How well do first-principles methods describe pyrochlore Y2Ti2O7 (Fd-3m)?

Bulk modulus: calculated: r2SCAN meta-GGA 204 GPa; DFT-LDA 214 GPa; r²SCAN+rVV10 207 GPa; GGA-PBEsol 200 GPa; GGA-PBE 185 GPa; PBE0 208 GPa; HSE06 hybrid DFT 207 GPa; r²SCANh 210 GPa; BEEF-vdW 180 GPa; revPBE+D3 190 GPa; vdW-DF3-opt2 196 GPa; revPBE 176 GPa; RPBE 173 GPa; B3LYP 197 GPa | lab: 204 GPa (high-pressure X-ray diffraction); 170.7 GPa (single crystal, resonant ultrasound spectroscopy)
C44: calculated: HSE06 hybrid DFT 107 GPa; PBE+D3 98.4 GPa; r²SCAN+D4 107 GPa; PBE0 107 GPa; revTPSS 101 GPa; revPBE 86.9 GPa; vdW-DF3-opt2 101 GPa; DFT-LDA 109 GPa; GGA-PBE 92.7 GPa; BLYP 87.5 GPa; r²SCAN+D3 108 GPa; revPBE+D3 97.9 GPa; GGA-PBEsol 101 GPa; r2SCAN meta-GGA 105 GPa | lab: 97.2 GPa (at room temperature, by resonant ultrasound spectroscopy, on a single crystal); 97.18 GPa (single crystal, resonant ultrasound spectroscopy)
Formation energy: calculated: revPBE -3.16 eV/atom; PBE+D3 -3.396 eV/atom; DFT-LDA -3.716 eV/atom; BEEF-vdW -3.362 eV/atom; GGA-PBE -3.334 eV/atom; optB86b-vdW -3.558 eV/atom; GGA-PBEsol -3.427 eV/atom; rVV10 -3.567 eV/atom; r²SCANh -3.684 eV/atom; vdW-DF3-opt2 -3.583 eV/atom; PBE0 -3.522 eV/atom; r2SCAN meta-GGA -3.646 eV/atom; vdW-DF2 -3.697 eV/atom; HSE06 hybrid DFT -3.502 eV/atom | lab: -3870 kJ/mol, or -3.65 eV/atom (formation enthalpy, powder, 298.15 K, oxide melt solution calorimetry)
Density: calculated: PBE0 5.02 g/cm³; r²SCAN+rVV10 5.01 g/cm³; SCAN 5 g/cm³; r²SCANh 5.01 g/cm³; GGA-PBEsol 5.05 g/cm³; HSEsol 5.13 g/cm³; r²SCAN+U 4.97 g/cm³; r2SCAN meta-GGA 4.98 g/cm³; HSE06 hybrid DFT 5.02 g/cm³ | lab: 5.03 g/cm³ (pyrochlore, directly measured density)